Simulation summary

alpha-anhydrous cadmium sulfate was studied in PBE, where its average volume per atom equals 13.1 Å³ per atom. As measured, it has a volume of 12.12 Å³/atom (diffraction).
A 2D sheet of ordered FeS$_{0.5}$Se$_{0.5}$ [P2$_1$/m] (3 layers) was studied in rVV10 (remark: doubtful), where its average nearest-neighbor distance ⟨d$_{NN}$⟩ equals 2.208 angstrom, its thickness between the outermost atoms equals 13.50 angstrom and its mean interlayer spacing ⟨d⟩ equals 5.319 angstrom.
Within PBEsol, Al$_2$InGa$_3$As$_6$ [Cm] is found to have an average volume per atom of 23.6 Å³ per atom.
The (010) surface plane of Lu$_2$InAl$_2$As [Amm2] (8.4 Å film) was studied in PBE+D3, where its workfunction equals 3.82 eV.
Within r²SCAN, niobium replacing zirconium (Nb$_{\mathrm{Zr}}$) (site 2 of 3) in HfZr$_2$N$_3$ [P-3m1] (25% Nb) is found to have an a of 3.203 angstrom, a unit-cell parameter c of 15.75 angstrom, a mean dopant–neighbour distance over the 6 closest atoms of 2.269 angstrom and an atomic volume change ΔΩ/Ω$_0$ of -1.887 %.
The (010) surface of Ni2GeSi [Pmn21] (16.0 Å film) was studied in PBE, where its average nearest-neighbor distance ⟨d$_{NN}$⟩ equals 2.327 angstrom, its slab thickness between the outermost nuclei equals 15.23 angstrom and its shortest interatomic distance d$_{min}$ equals 2.267 angstrom.
Fluorine replacing oxygen (F$_{\mathrm{O}}$) (5-fold site) in Ti$_4$O$_5$ [I4/m] (1 in 20) was studied in r²SCAN, where its energy of substitution equals 1.31 eV.
A sheet of Mo3WP4Br4 was studied in HSE06 (remark: doubtful), where its VBM depth below vacuum equals 3.78 eV.
Within HSE06@PBE, a sheet of SnO [Pmn21] (1 layer) is found to have a computed E$_{gap}$ of 3.35 eV. In the lab, SnO (P4/nmm) shows an optical gap of 4.2 eV (nanostructure, 1 layer, electron energy-loss onset).
Within PBEsol, a neutral nitrogen vacancy (V$_{\mathrm{N}}$) in Ga$_4$P$_3$N [Amm2] (32-atom cell) (remark: doubtful) is found to have a net spin magnetic moment per cell of 0.205 μ_B and a maximum atom-resolved spin moment of 0.018 μ_B.
A neutral niobium vacancy (V$_{\mathrm{Nb}}$) in NbO$_2$ (niobium(IV) oxide) [I4$_1$/a] (24-atom cell) was studied in PBEsol, where its average outward displacement of the defect's nearest neighbors equals 0.155 angstrom and its maximum atomic displacement in the host lattice equals 0.454 angstrom.
Within PBE+D3, the neutral gallium self-interstitial (Ga$_{\mathrm{i}}$) in hexagonal gallium mononitride (under +1% of biaxial strain in the (0001) plane, 36-atom cell, N-rich) (remark: doubtful: it includes the strain energy of another functional's geometry) is found to have a formation energy of 10.31 eV.
Within MACE-MPA-0 (machine-learned potential), ordered PbTe$_{0.5}$S$_{0.5}$ [P4/mmm] is found to have an average volume per atom of 31.8 Å³ per atom.
Bi substituting for Te in Ga4TeSe2S [P3m1] (1 in 4) was studied in PBE+D3(BJ) (remark: doubtful: the moment doesn't fit the electron count, so bands are partly filled on this k-mesh), where its net spin magnetic moment per cell equals 0.559 μ_B and its maximum atom-resolved spin moment equals 0.140 μ_B.
Within PBEsol, the (100) surface of RbKS3 [Cmc21] (14.7 Å film) is found to have an electron affinity of 3.30 eV.
Within PBEsol, mercury replacing aluminum (Hg$_{\mathrm{Al}}$) in ordered Sc$_{0.75}$Al$_{0.25}$N [R-3m] (1 in 4) is found to have an a of 3.144 angstrom, a unit-cell parameter c of 30.35 angstrom, a mean dopant–neighbour distance over the 6 closest atoms of 2.299 angstrom and an atomic volume change ΔΩ/Ω$_0$ of 3.326 %.
The (010) surface plane of Hf$_5$NbC$_6$ [C2/m] (9.8 Å film) was studied in PET-MAD-S 1.6 (machine-learned potential), where its surface energy equals 3.69 J/m^2.
Within r²SCAN, the (11-20) surface plane of ordered Ge$_{0.25}$Si$_{0.75}$ [R3m] (7.8 Å film, hydrogen-capped) is found to have a distance between the slab's top and bottom atomic planes, not counting H of 5.841 angstrom and a shortest distance between non-H atoms of 2.342 angstrom.
Within r²SCAN, the (11-20) surface plane of Ba$_2$PCl [R-3m] (11.4 Å film) is found to have a VBM depth below vacuum of 3.01 eV.
Within LDA, ordered Si$_{0.125}$Ge$_{0.875}$ [P-43m] is found to have a bulk elastic modulus of 76 GPa.
Within PBEsol, the (001) surface plane of Ta$_2$NbC$_3$ [Immm] (14.2 Å film) is found to have a workfunction of 4.21 eV.
A 2D sheet of scacchite (manganous chloride) [R-3m] (2 layers) was studied in rev-vdW-DF2 (remark: not the ground state), where its electron affinity equals 4.93 eV.
Within PBE+D3(BJ), a 2D sheet of ZnTiO$_2$Cl$_2$ [Pmm2] (3 layers) is found to have a cleavage energy E$_{cl}$ of 0.25 J/m^2.
Within PET-MAD-S 1.6 (machine-learned potential), RbNaF2 [P4/mmm] (remark: without LO-TO splitting) is found to have a highest-frequency Γ mode without LO–TO splitting of 296 cm^-1.